Calculated properties

Crystal	Space group	System	Functional	Result	lab value
ZrSe2	P63mc, no. 186	2D form, 4-layer	HSE12	theoretical band gap 1.3 eV	ZrSe2 (P-3m1): band gap = 1.1 eV (film, doped, 1 layer, 300 K, ARPES)
(100)-oriented In2BP3 surface	I-4m2, no. 119	7.5 Å thick film	r2SCAN	surface energy 0.6 J/m²	-
pyrite-type PbO2	-	Pb-site Ge (Ge_Pb), on 1 of 16 sublattice sites	r²SCAN+rVV10	substitution energy -1.6 eV	-
(100)-oriented Ir2Nb2Mg surface	P4/mbm, no. 127	15.3 Å thick film	HSEsol	work function 4.2 eV	-
(10-11)-oriented Sb3Te2 surface	R-3m, no. 166	10.9 Å thick film	r²SCAN+SOC	density of states within about 0.2 eV of the Fermi level 0.285 states/eV per atom	-
L12 Ni3Ge	-	-	r2SCAN	lattice constant a 3.533 Å	a = 3.57 Å (ordered Cu3Au type)
InNiRbCl6	P312, no. 149	-	MACE-MPA-0 (machine-learned potential)	shear modulus (Hill average) 8.35 GPa; Young's modulus (Hill average) 21.40 GPa; elastic constant C11 41.63 GPa; elastic constant C12 16.59 GPa; elastic constant C13 8.60 GPa; elastic constant C33 16.15 GPa	-
(100)-oriented AlCoTi surface	I4mm, no. 107	8.5 Å thick film	HSE06	work function 3.8 eV	-